{"formula": "As2Ca2Sr", "sg": "P-3m1, no. 164", "xc": "DFT-LDA", "V/N [Å³/atom]": 28.7}
{"formula": "2H-SZn", "case": "ε_[1-100] = -4.5%, uniaxial", "xc": "WC", "V/N [Å³/atom]": 18.9, "expt.": "unstrained SZn (P63mc): volume = 19.81 Å³/atom (diffraction)"}
{"formula": "Cs3NaMoWO8", "sg": "P3m1", "xc": "PET-OMAD-S (machine-learned potential)", "V/N [Å³/atom]": 20.2}
{"formula": "BRh6Zr2", "sg": "Fm-3m, no. 225", "xc": "vdW-DF3-opt1", "V/N [Å³/atom]": 14.2}
{"formula": "Cd2GaLiTe4", "sg": "I-42m, no. 121", "case": "at 1.5 gigapascals", "xc": "DFT (r2SCAN)", "V/N [Å³/atom]": 31.4}
{"formula": "TaNbPt2S6Se2", "sg": "Cm", "xc": "GFN1-xTB (tight binding)", "remark": "doubtful: it relaxed to a cell whose proportions differ from the given one's by over 8%", "V/N [Å³/atom]": 17.0}
{"formula": "Ba2GaNbO6", "sg": "Fm-3m, no. 225", "xc": "optB88-vdW", "V/N [Å³/atom]": 13.6}
{"formula": "In5P4Sb", "sg": "Imm2, no. 44", "xc": "MACE-MPA-0 (machine-learned potential)", "V/N [Å³/atom]": 28.2}